Computed values

| Formula | Symmetry | Case | Method | Calculated VBM–CBM gap [eV] | measured |
|---|---|---|---|---|---|
| SrCa6Cd | P4/mmm | +1.6% biaxial strain in the (001) plane | DFT-PBEsol | 0.0 | - |
| monoclinic Zn2STe | Cm, #8 | - | HSE06@PBE | 1.4 | ZnS0.5Te0.5 (alloy): band gap = 2.36 eV |
| InGa2N3 | I-4m2 | -2% biaxial strain in the (001) plane | HSE06@PBE | 1.8 | - |
| orthorhombic Hf2AlTiC4 | Pmmm, #47 | +0.5% uniaxial deformation along [100] | DFT (LDA) | 0.0 | - |
| trigonal ZrSn3Se8 | P-3m1, #164 | ε_biax = +1.5% in the (0001) plane, all other strains zero | PBE0@PBE | 1.5 | - |
| tetragonal Mg2CdPbO4 | P4mm, #99 | - | DFT-HSE06 | 1.3 | - |
| tetragonal YSc2AlN4 | I-4m2, #119 | - | DFT-r2SCAN | 0.8 | - |
| orthorhombic InB5P6 | Amm2, #38 | - | PBE+D3(BJ) | 0.0 | - |
| TaTe2 | - | sheet, on the lattice of PtTe2 | revPBE | 0.0 | - |
| trigonal WMoS2Te2 | P3m1, #156 | - | rVV10 | 0.2 | - |
| gamma-TaNO | - | - | HSE06@PBE | 3.6 | band gap = 2.03 eV (powder, optical) |
| CO2 | C2 | -4.5% biaxial strain in the (001) plane, other dimensions held | HSE06@PBE | 10.2 | - |